Simulation summary

zinc-blende GaSb (F-43m), (110) surface, 4.3 Å film by PBE0@PBE => IP 5.46 eV [experiment: ionisation energy = 4.91 eV ((110) face)]